{"compound": "monoclinic AuAlSnTe4", "space_group": "C2", "method": "strained cells' stresses (r2SCAN+rVV10)", "longitudinal modulus CL as entered in AMSET [GPa]": 32}
{"compound": "orthorhombic ZnTa2O6 (zinc tantalate)", "space_group": "Pbcn", "lab value": "band gap 4.36 eV", "method": "r2SCANh", "computed min. direct gap [eV]": 5.33, "computed band gap including spin-orbit coupling [eV]": 5.21, "density ρ [g/cm³]": 8.54, "formation energy with respect to competing phases [meV per atom]": -18}
{"compound": "CdBi4", "space_group": "P21/c", "method": "r2SCAN+rVV10", "net magnetic moment μ [Bohr magnetons per atom]": 0.00}
{"compound": "Fe2CoBe", "space_group": "F-43m", "method": "r²SCAN", "volume [Å^3/atom]": 10.4}
{"compound": "antifluorite Mg2Sn", "space_group": "Fm-3m", "lab value": "volume 25.73 Å³/atom (diffraction)", "method": "r2SCAN+rVV10", "volume [Å^3/atom]": 25.5}
{"compound": "CuIrO2", "space_group": "R-3m", "system": "temperature: 300", "method": "r2SCAN+U", "c-axis lattice thermal conductivity at 300 K from the Boltzmann transport equation with r2SCAN+U [W/mK]": 48.39}
{"compound": "tetragonal HgAl2SiAs4", "space_group": "I-42m", "method": "HSE", "computed min. direct gap [eV]": 1.83, "computed band gap including spin-orbit coupling [eV]": 1.71, "density ρ [g/cm³]": 5.17, "formation energy with respect to competing phases [meV per atom]": 12}
{"compound": "hexagonal NaMoO2", "space_group": "P63/mmc", "method": "r2SCAN+U", "volume [Å^3/atom]": 11.8}
{"compound": "tetragonal Ra2ZrO4", "space_group": "I4/mmm", "method": "G0W0 with spin-orbit coupling", "computed Eg [eV]": 5.09}
{"compound": "monoclinic Cs2LaReN4", "space_group": "P21", "method": "r²SCAN", "E_f [eV/atom]": -0.81}
{"compound": "monoclinic AgCuF5(10-1) surface", "space_group": "C2/c", "method": "r²SCAN", "remark": "may be polar", "surface energy per unit area [J/m2]": 0.47}
{"compound": "orthorhombic W3B2C", "space_group": "Cmcm", "method": "r2SCAN+D4", "density ρ [g/cm³]": 15.50, "formation energy with respect to competing phases [meV per atom]": 440, "electronic DOS g(EF) [per eV per atom]": 0.47}
{"compound": "rhombohedral Ni2(SO4)3 (nickelic sulfate)", "space_group": "R-3", "method": "r2SCAN+U", "density ρ [g/cm³]": 3.23, "formation energy with respect to competing phases [meV per atom]": 79}
{"compound": "triclinic NiGe2SiO7", "space_group": "P1", "method": "r2SCAN+U", "remark": "the magnetic order is undecided", "net magnetic moment μ [Bohr magnetons per atom]": 0.00}
{"compound": "tetragonal NaCu7Ti2Se8", "space_group": "P-4m2", "method": "r²SCAN", "density ρ [g/cm³]": 5.27, "formation energy with respect to competing phases [meV per atom]": 5, "atomization energy per atom [eV/atom]": 3.90}
{"compound": "tetragonal Cs4AgBr2Cl", "space_group": "P4/mmm", "method": "r²SCAN", "density ρ [g/cm³]": 3.55, "formation energy with respect to competing phases [meV per atom]": 60}
{"compound": "orthorhombic BeSc2Se4", "space_group": "Pnma", "method": "r²SCAN", "net magnetic moment μ [Bohr magnetons per atom]": 0.00}
{"compound": "trigonal Rb3Er2Cl9", "space_group": "P-3m1", "method": "r2SCAN+rVV10", "B0 [GPa]": 19}
{"compound": "orthorhombic ordered Sr0.5Ca0.5SnO3", "space_group": "Pmc21", "method": "HSE", "net magnetic moment μ [Bohr magnetons per atom]": 0.00}
{"compound": "tetragonal Al2SiO5", "space_group": "I41/amd", "method": "r²SCAN", "first-step gravimetric water uptake from ice, relative to the starting solid [%]": 11.1}
{"compound": "tetragonal LiHf2Ge2", "space_group": "P4/mbm", "method": "GGA-PBEsol", "E_f [eV/atom]": -0.56}
{"compound": "orthorhombic ScTi4N6", "space_group": "Cmcm", "method": "r²SCAN", "E_f [eV/atom]": -1.85}
{"compound": "CdZnSe2", "space_group": "P-4m2", "system": "temperature: 300", "method": "Boltzmann equation in PET-MAD, on a structure that the potential relaxed and DFT didn't", "Tr(κL)/3 at 300 K (BTE, ML interatomic potential) [W/mK]": 7.69, "BTE-calculated κ_latt in the direction of easiest heat flow at 300 K (ML interatomic potential) [W/mK]": 8.05, "min. principal κL (300 K, BTE, MLIP) [W/mK]": 6.99, "lattice thermal conductivity anisotropy ratio κ_max/κ_min at 300 K (BTE, machine-learned potential)": 1.15, "κL,avg (300 K, isotopically pure, BTE, MLIP) [W/mK]": 7.87, "mode-averaged relative phonon linewidth ⟨Γ/ω⟩ (MLFF + BTE, 300 K) [%]": 1.72}
{"compound": "PdBi", "space_group": "P63/mmc", "system": "(10-10) surface", "method": "r²SCAN", "work function [eV]": 4.23}